Calculated properties

formula; space group; case; method; remark; result; lab value
ZnMg3O4; Imm2; P = 12 GPa; BEEF-vdW; -; calculated Eg (direct) 3.204 eV; -
1T-VSe2; -; (0001) biaxial strain, ε = +1.6%; r2SCAN+D3(BJ); -; "unit-cell edge length a 3.456 Å; lattice constant c 5.958 Å; mass density 5.629 g/cm3; mean nearest-neighbour distance 2.500 Å; d_min(Se–first shell) 2.500 Å; maximum first-shell Se–neighbour separation r_max 2.500 Å"; unstrained VSe2 (CdI2 type (C6), P-3m1): a = 3.36, c = 6.13 Å
CdPb3Se4; C2/m; -; DFT-PBEsol; without LO-TO splitting; highest-frequency Γ mode without LO–TO splitting 150 cm^-1; -
BeCdGe2As4; I-42m; on the lattice of BeZnGe2As4; r2SCAN+SOC; -; calculated bandgap energy 0.00 eV; -
Cs4Sn3PbSb4; P3m1; -0.8% biaxial strain in the (10-10) plane; DFT (r2SCAN); -; calculated Eg (direct) 0.539 eV; -
AlMoTi2N2; Imm2; P = 16 GPa; HISS; -; density of states N(E) averaged over approximately EF ± 0.2 eV 0.448 states/eV per atom; -
SnGeS3; R-3; -; rVV10; without LO-TO splitting; highest-frequency Γ mode without LO–TO splitting 283 cm^-1; SnGeS3 (P21/c): highest zone-centre phonon 432 cm⁻¹ (single crystal, 4.2 K, unpolarised Raman scattering)
Cu2ZnMg2O5; Imm2; -; PBEsol+DMFT; -; "long-time d-shell moment in the paramagnet (maximum over sites) 0.949 Bohr magnetons; max. instantaneous d moment 0.979 Bohr magnetons"; -
Pd3Sc2Ca; P4/mmm; same cell size and shape as CaSc2Ni3; hybrid DFT (HSE06); -; density of states N(E) averaged over approximately EF ± 0.2 eV 0.471 states/eV per atom; -
1T-ZrTe2; -; -; HSE06+D3(BJ); -; lowest optical phonon frequency at Γ (imaginary shown as negative) 109.1 cm^-1; -
Ni2GeO4; Fd-3m; at 16 GPa; hybrid DFT (HSE06); -; "unit-cell edge length a 8.049 Å; mass density 6.471 g/cm3; mean nearest-neighbour distance 1.822 Å; d_min(Ni–first shell) 2.010 Å; maximum first-shell Ni–neighbour separation r_max 2.010 Å; relative volume variation -6.450 %"; Ni2GeO4 (spinel, Fd-3m) at ambient pressure: a = 8.221 Å
TaNb2Au6; R-3m; at 2 GPa; hybrid DFT (HSE06); -; V/N 16.9 Å3/atom; -
cubic ReO3; -; uniaxially strained by +1.5% along [111]; hybrid DFT (HSE06); -; calculated bandgap energy 0.00 eV; unstrained ReO3 (Pm-3m): band gap 0 eV (a metal, no gap)
V2YGe2; I4/mmm; -; DFT-PBEsol; -; V/N 16.9 Å3/atom; -
PtNi3As8; R-3; -; SevenNet-l3i5 (machine-learned potential); -; ΔHf -0.33 eV/atom; -
InAg2Au3; P-6m2; -; optB88-vdW; -; ΔHf 0.03 eV/atom; -
KAuICl; R3m; -; optPBE-vdW; doubtful: it relaxed to a cell whose proportions differ from the given one's by over 8%; calculated bandgap energy 2.70 eV; -
AcCsF4; P4/mmm; -; SevenNet-l3i5 (machine-learned potential); -; V/N 21.5 Å3/atom; -
TlCsTe; P3m1; -; DFT-PBEsol; -; V/N 43.7 Å3/atom; -
Ru2VZr; Fm-3m; -; DFT-PBEsol; -; bulk modulus B0 226 GPa; -
PbNb2C; P63/mmc; -; r2SCAN+rVV10; -; ΔHf -0.40 eV/atom; -
TlKRb2I4; P2/m; -; DFT-PBEsol; -; "lowest optical phonon frequency at Γ (imaginary shown as negative) 21.99 cm^-1; one-third of the trace of the high-frequency dielectric tensor 3.466; direction-averaged n(0) 1.862"; -
Ga3BN2P2; P-4m2; -; DFT (r2SCAN); -; ΔHf -0.38 eV/atom; -
Pb6S5Te; C2/m; -; DFT-PBEsol; doubtful: the gap is so narrow that the bands may be inverted; CBM effective mass 0.12 m0; -
B2NP; P3m1; -; DFT-PBEsol; -; ΔHf -0.34 eV/atom; -
Al2GaP2As; I-4m2; (001) biaxial strain, ε = +1.5%; hybrid DFT (HSE06); -; calculated Eg (direct) 2.272 eV; -
Al2GaP3; Immm; -; DFT-PBEsol; -; density of states N(E) averaged over approximately EF ± 0.2 eV 0.426 states/eV per atom; -
AuAgBaSe2; Cmme; -; DFT (r2SCAN); -; ΔHf -1.01 eV/atom; -
Li3Cl2At; Imm2; -; PET-MAD-S 1.6 (machine-learned potential); -; "G_VRH 7.88 GPa; aggregate Young's modulus Y (VRH) 20.95 GPa; VRH Poisson's ratio 0.329; polycrystalline longitudinal sound velocity 3.031 km/s; S-wave velocity of the polycrystalline material 1.531 km/s; θD from the mean sound velocity 175.2 K"; -
FeCoAl2; Fm-3m; at 5 GPa; DFT-PBEsol; without LO-TO splitting; highest-frequency Γ mode without LO–TO splitting 385 cm^-1; -
InCuSe2; P3m1; -; hybrid DFT (HSE06); -; calculated bandgap energy 0.00 eV; InCuSe2 (chalcopyrite, I-42d): band gap 1.02 eV (approximate)
SnMgP2O8; C2/m; -; DFT-PBEsol; -; ΔHf -2.29 eV/atom; -